{"compound": "Mg3H2Cl4", "system": "(100) thin film, approximately 7 Å thick, indexed in the ordered unit cell, with I on the outermost Cl sites", "method": "SCAN", "calculated smallest direct gap [eV]": 2.867}
{"compound": "zinc-blende AlP", "space_group": "F-43m", "system": "(110)-oriented surface, film 7.7 angstroms in thickness", "method": "HSE06 hybrid DFT", "calculated smallest direct gap [eV]": 2.500, "observed": "bulk AlP (F-43m): smallest direct gap 3.62 eV (experimental value from Madelung's handbook)"}
{"compound": "GaIn5Se6", "space_group": "Cm", "method": "HSE06@PBE", "calculated smallest direct gap [eV]": 1.065}
{"compound": "ordered Si0.5Sn0.5", "space_group": "Pmma", "method": "HSE06 hybrid DFT", "calculated smallest direct gap [eV]": 0.191}
{"compound": "Al2Bi2Cu2S3Cl8", "space_group": "P6_3/m", "system": "free-standing 2D crystal, 1L", "method": "HSE06 hybrid DFT", "calculated smallest direct gap [eV]": 2.332}
{"compound": "ordered CdSe0.5Te0.5", "space_group": "P3m1", "method": "DFT (PBEsol)", "calculated smallest direct gap [eV]": 0.156}
{"compound": "ZnHgCd3Te5", "space_group": "Cm", "system": "(010)-oriented surface, film 6.8 angstroms in thickness", "method": "DFT (PBE)", "calculated smallest direct gap [eV]": 1.467}
{"compound": "InLiAsCl", "space_group": "R3m", "method": "HSE06@PBE", "calculated smallest direct gap [eV]": 1.606}